Simulation summary

crystal	symmetry	system	functional	remark	result	experiment
monoclinic La2InSi2	C2/m	-	PBEsol	-	mean distance from the In site to its 3 nearest neighbours 2.638 Å	-
orthorhombic BeCu2SnSe4	Fmm2	-	PET-OMat-S (machine-learned potential)	-	volume 22.0 Å³/atom	-
BiFeO3	R3c	-	PBEsol	not the ground state	density of states within about 0.2 eV of the Fermi level 0.619 states/eV per atom; spin polarisation near the Fermi level -64.72 %; largest spin moment on one atom 2.795 μB	ordered moment 4.11 μB (rhombohedrally distorted perovskite, single crystal, for Fe)
trigonal CaPbTeO6	P312	-	PBEsol	-	elastic constant C33 95.33 GPa; elastic constant C44 39.57 GPa; Poisson's ratio (Hill average) 0.297; longitudinal speed of sound in a polycrystal 4.949 km/s; transverse speed of sound in a polycrystal 2.660 km/s; elastic Debye temperature 366.3 K	-
hexagonal Hf2N2Se	P6_3/mmc	-1.6% (0001) biaxial strain	MS0	-	calculated smallest direct gap 2.296 eV	-
orthorhombic PdAu5Ag4	Cmmm	-	HSEsol	-	volume 16.6 Å³/atom	-
Y3Sb2Te	P-3m1	-	HSE06	-	volume 29.5 Å³/atom	-
10H-ZnS	P63mc	+1.5% shear strain between [11-20] and [1-100]	PET-OMAD-S (machine-learned potential)	-	energy relative to the unstrained cell 0.448 meV/atom; shear stress 0.497 GPa	-
orthorhombic SiCl3At	Pmn2_1	-	HSE06+D3	-	mean electron effective mass 0.74 m_e	-
Bi2Te3-type In2Te3	-	-	r²SCAN+D3(BJ)	-	volume 30.8 Å³/atom	In2Te3 (F-43m): volume 35.18 Å³/atom (diffraction)
trigonal ordered Hg0.5Mg0.5Te	P3m1	-	PET-OMat-S (machine-learned potential)	-	elastic constant C44 10.74 GPa; Poisson's ratio (Hill average) 0.334; longitudinal speed of sound in a polycrystal 3.012 km/s; transverse speed of sound in a polycrystal 1.504 km/s; elastic Debye temperature 152.6 K	-
tetragonal Ba2Ag4Sn3As	P-4m2	-	PBEsol	-	formation energy -0.42 eV/atom	-
orthorhombic CClN	Pmmn	at 1.5 gigapascals	LDA	without LO-TO splitting	highest zone-center phonon frequency 2248 cm-1	CClN (Pmmn) at ambient pressure: highest zone-centre phonon 2210 cm⁻¹ (polycrystal, 78 K, Raman)
orthorhombic ordered HfBr2.5Cl0.5	Amm2	-	PBEsol	-	density of states within about 0.2 eV of the Fermi level 0.341 states/eV per atom	-
trigonal V2Pt3S3Se7	P3m1	-	PBEsol+DMFT	-	largest lasting moment of a d shell in the paramagnet 1.680 μB; largest instantaneous moment of a d shell 2.246 μB; mass enhancement of the quasiparticles 2.536	-
rhombohedral Y3InTe6	R3m	-	rev-vdW-DF2	doubtful: the gap is so narrow that the bands may be inverted	mean electron effective mass 0.35 m_e	-
triclinic TeSe	P1	+1% axial strain in the [100] direction	HSE06+D3	-	calculated band gap 1.38 eV	unstrained Se0.5Te0.5 (alloy, P3121): optical gap 0.75 eV (approximate, nominal composition, optical absorption)
orthorhombic CrIrTe	Cmcm	at 4 gigapascals	r²SCAN+D3(BJ)	-	density of states within about 0.2 eV of the Fermi level 0.370 states/eV per atom	-
C27H22N2O	P-1	at 2 GPa	LDA	-	hole mass (harmonic mean over directions) 2.105 m_e	-
thortveitite-type Mn2V2O7	-	-2.4% biaxial strain parallel to (001), zero out-of-plane strain	r²SCAN+SOC	-	net magnetic moment 0.91 μB/atom	-
Ag2GeS3	Cmc21	-3.6% uniaxial strain along [010]	PBEsol	-	volume 21.4 Å³/atom	unstrained Ag2GeS3 (Cmc21): volume 22.06 Å³/atom (diffraction)
orthorhombic Y2Ni2Al	Immm	-	PBEsol	-	formation energy -0.54 eV/atom	-
rhombohedral In2BiSe	R-3m	-	r2SCAN	doubtful	density of states within about 0.2 eV of the Fermi level 0.362 states/eV per atom	-
anti-K2NiF4-type Ca4Bi2O	-	+0.5% axial strain in the [100] direction	PET-MAD-S 1.6 (machine-learned potential)	-	volume 26.4 Å³/atom	-
monoclinic SnCd5SeTe5	Pm	-	PET-OMat-S (machine-learned potential)	-	volume 33.2 Å³/atom	-
cubic Ti6Ga2O	Fm-3m	-	PBEsol+DMFT	-	largest lasting moment of a d shell in the paramagnet 0.124 μB; largest instantaneous moment of a d shell 1.644 μB	-
TiNbSb	I4mm	-	PBEsol	-	elastic constant C13 92.44 GPa; elastic constant C33 308.1 GPa; elastic constant C44 80.95 GPa; Poisson's ratio (Hill average) 0.269; longitudinal speed of sound in a polycrystal 5.696 km/s; transverse speed of sound in a polycrystal 3.204 km/s	-
trigonal Sn3Br4I2	P-3m1	-	rev-vdW-DF2	-	mean electron effective mass 0.49 m_e	-
monoclinic RhAg3Cu4	P2/m	-	LDA	-	density of states within about 0.2 eV of the Fermi level 0.469 states/eV per atom	-
PbSn2S3	P-3m1	-	LDA	doubtful: it includes the strain energy of another functional's geometry	formation energy -0.54 eV/atom	-
tetragonal Sr2RuZnO6	I4/m	-	HISS	doubtful	calculated band gap 1.43 eV	-
Nb5WV4	P4/mmm	-	PET-OMat-S (machine-learned potential)	without LO-TO splitting	highest zone-center phonon frequency 236 cm-1	-